First-principles data

hybrid DFT (HSE06) predicts that SnSrHf2O6 (P4/mmm, tetragonal) (at a pressure of 12 GPa) has a calculated band gap of 4.13 eV.

DFT (PBEsol) predicts that Cu2CdSnO4 (C2/m, monoclinic) (ε_biax = -3.6% in the (100) plane, all other strains zero) has a calculated band gap of 0.26 eV.

DFT (r2SCAN) predicts that ordered MoSe1.5Te0.5 (P3m1, trigonal) (biaxial ε∥ = -1%, (0001) plane) has a calculated band gap of 0.72 eV. Measurements on MoSe1.5Te0.5 (alloy, P63/mmc) find an optical gap of 1.42 eV (1 layer, photoluminescence peak).

HSE06@PBE gives Nb2O5 (Pmm2) (+4.5% biaxial strain in the (001) plane) a calculated band gap of 3.00 eV. In experiments on Nb2O5 (phase not stated), the band gap is 3.4 eV (n-type).

DFT (PBEsol) predicts that WTiSi2 (Imm2, orthorhombic) (+1% [001] uniaxial strain) has a calculated band gap of 0.00 eV.

DFT (PBE) predicts that Ga3P2Bi (I-4m2, tetragonal) has a calculated band gap of 0.00 eV.

DFT (PBE) predicts that HfNbO4 (Pmmn, orthorhombic) (biaxial ε∥ = +1%, (001) plane) has a calculated band gap of 0.00 eV.

HSE03 gives ordered InAs0.5Sb0.5 (P3m1, trigonal) (+3% strain along the [0001] axis, no transverse cell relaxation) a calculated band gap of 0.00 eV. When InAs0.5Sb0.5 (alloy, zinc blende, F-43m) is measured, the band gap is 0.11 eV (film, 5 K, magneto-infrared transmission).

HSE06@PBE predicts that ordered In0.5Ga0.5S0.125Se0.875 (P3m1, trigonal) (biaxial ε∥ = +0.75%, (0001) plane) has a calculated band gap of 1.04 eV.

DFT (r2SCAN) predicts that LuGaO3 (C2/m, monoclinic) has a calculated band gap of 3.97 eV.

DFT (PBE) gives KInF4 (I-4m2, tetragonal) a calculated band gap of 4.02 eV.

hybrid DFT (HSE06) gives ordered Si0.5Ge2.5P4 (Pm, monoclinic) a calculated band gap of 0.18 eV.

DFT (PBE) gives In2AlAsSb2 (Imm2, orthorhombic) (ε_biax = -4.5% in the (001) plane, all other strains zero) (remark: doubtful: the gap is so narrow that the bands may be crossed or inverted) a calculated band gap of 0.13 eV.

HSE06@PBE gives GaAl2B3N6 (Amm2) (at 4 GPa) a calculated band gap of 3.26 eV.

DFT (PBE) gives Bi4Ti3O12 (C2/m, monoclinic) a calculated band gap of 1.80 eV. In experiments on Bi4Ti3O12 (phase not stated), the band gap is 3.1 eV.

PBE+U gives PVO4 (I41/a, tetragonal) (remark: doubtful) a calculated band gap of 1.89 eV.